Computed values

Ge3Si13 (space group Pm), neutral germanium-on-silicon antisite (GeSi) (site 12 of 13), 32 atoms per supercell
functional: GFN1-xTB (tight binding)
computed widest DOS gap near the Fermi level E_F: 0.434 eV
computed occupied-unoccupied gap: 0.434 eV

SiGe5N8 (space group Pm), neutral nitrogen vacancy (VN) (site 3 of 8), 28 atoms per supercell
functional: GGA-PBEsol
computed widest DOS gap near the Fermi level E_F: 0.444 eV
computed occupied-unoccupied gap: 0.000 eV

WMoS2Se2 (space group P3m1), neutral selenium-on-molybdenum antisite (SeMo), 24-atom simulation cell, -1.5% equibiaxial strain parallel to (0001)
functional: HSEsol
remark: doubtful
computed widest DOS gap near the Fermi level E_F: 0.386 eV
experiment: WMoS2Se2 (alloy, P63/mmc): optical gap = 1.74 eV (nanostructure, UV-Vis absorbance)

GeSi5N8 (space group Pm), carbon atom occupying a nitrogen lattice site (CN) (site 7 of 8), 1 of 16 replaced
functional: HSE06@PBE
computed widest DOS gap near the Fermi level E_F: 3.019 eV
computed occupied-unoccupied gap: 2.019 eV
net μ_spin per cell: 1 μ_B
maximum local spin moment: 0.224 μ_B